DFT results

Experimentally, unstrained Zr2Cu (I4/mmm) has a volume of 19.33 Å³/atom (diffraction). We ran PET-OMAD-S (machine-learned potential) on Zr2Cu [C2/m] (-1.2% biaxial strain in the (010) plane) and found that its volume is 18.6 A^3/atom.